Calculations on Zr4GaB in No. 124 (at 2.5 GPa) with PET-OMat-S (machine-learned potential) yield a volume of 18.1 Å³ per atom. With N12, we obtain for AgCu2S2O10 in No. 12 (remark: doubtful: a label or description may not fit the structure that was computed) a volume of 12.6 Å³ per atom. Calculations on GaBN2 in No. 187 (at 1 GPa) with LDA (remark: doubtful: it relaxed to a cell whose proportions differ from the given one's by over 8%) yield a volume of 11.7 Å³ per atom. Calculations on Mn7CuN2 in No. 123 with SevenNet-l3i5 (machine-learned potential) yield a volume of 10.7 Å³ per atom. Calculations on AlH3 in R-3c (at 10 GPa) with LDA yield a volume of 6.5 Å³ per atom. In experiments on AlH3 (Pnnm) at ambient pressure, the volume is 9.52 Å³/atom (293 K, diffraction). With PBEsol+U, we obtain for ZrTiO4 in No. 119 a volume of 12.8 Å³ per atom. With r2SCAN+rVV10, we obtain for C4H16Cl6N2Pt in No. 71 (-2.4% uniaxial strain along [100]) a volume of 13.0 Å³ per atom. With r²SCAN, we obtain for HfCuIr2Co2Al2 in No. 115 (-3% biaxial strain in the (001) plane) a volume of 13.1 Å³ per atom. With PBEsol, we obtain for SnGeSi4C4 in No. 8 (at 3 GPa) a volume of 12.8 Å³ per atom. Calculations on USi2 in No. 141 with PET-OMat-S (machine-learned potential) yield a volume of 17.9 Å³ per atom. As measured, it has a volume of 18.14 Å³/atom (diffraction). With PBEsol, we obtain for Ni6ZnIn in No. 187 a volume of 11.8 Å³ per atom. Calculations on CrRh in No. 51 with PBEsol yield a volume of 12.4 Å³ per atom. Calculations on C6H2B2Cl2O4 in No. 2 (at 2 GPa) with LDA yield a volume of 10.7 Å³ per atom. Experiment gives C6H2B2Cl2O4 (P-1) at ambient pressure a volume of 13.04 Å³/atom (100 K, diffraction). With HSEsol, we obtain for RhNi3 in No. 59 (remark: doubtful: the cell isn't fully relaxed) a volume of 11.7 Å³ per atom. With SevenNet-0 (machine-learned potential), we obtain for Y3C2 in No. 166 (-0.8% biaxial strain in the (11-20) plane) a volume of 20.6 Å³ per atom. With SevenNet-0+D3(BJ) (machine-learned potential), we obtain for Si2H2Cl4 in No. 14 a volume of 22.7 Å³ per atom. With HSE06+D3, we obtain for C24H15F6O8PS8 in No. 2 a volume of 11.6 Å³ per atom. Calculations on Ge2Se5 in No. 12 with r²SCAN yield a volume of 26.5 Å³ per atom. With HSE03, we obtain for CuBiS2 in No. 122 a volume of 24.8 Å³ per atom. As measured, CuBiS2 (Pnma) has a volume of 21.81 Å³/atom (diffraction). Calculations on MnAsS4 in No. 12 (spins parallel) with LDA yield a volume of 17.7 Å³ per atom. Calculations on Sc4In3N7 in No. 139 (I4/mmm order with 38% unlike pairs) with PET-OMat-S+D3(BJ) (machine-learned potential) yield a volume of 11.9 Å³ per atom. Calculations on PtAl5 in P-3m1 with MS-PBEl yield a volume of 16.0 Å³ per atom. Calculations on C13H12N2O2 in No. 2 with rVV10 yield a volume of 9.1 Å³ per atom. Experimentally, C13H12N2O2 (P-1) has a volume of 10.06 Å³/atom (298 K, diffraction). With HSE06, we obtain for ZrSeTe in No. 24 (+0.5% uniaxial strain along [010]) a volume of 38.9 Å³ per atom. With PBEsol, we obtain for CrIr2Ni9 in No. 123 a volume of 11.1 Å³ per atom. Calculations on Sc5Sb4S in No. 139 with PET-OMat-S (machine-learned potential) yield a volume of 24.1 Å³ per atom. Calculations on Nb3W3Mo2 in No. 35 with SevenNet-l3i5 (machine-learned potential) yield a volume of 16.8 Å³ per atom. Calculations on CdHg3MgTe5 in No. 160 with r²SCAN yield a volume of 35.1 Å³ per atom. Calculations on SrAg2GeS2Se2 in No. 1 (-1% biaxial strain in the (010) plane) with r²SCAN yield a volume of 24.1 Å³ per atom. With r2SCAN-L, we obtain for RuVCoGa in No. 216 a volume of 12.8 Å³ per atom. Calculations on K2TaNbO6 in No. 225 with LDA yield a volume of 12.3 Å³ per atom. With r²SCAN, we obtain for Tl2SbBi in No. 115 a volume of 39.3 Å³ per atom.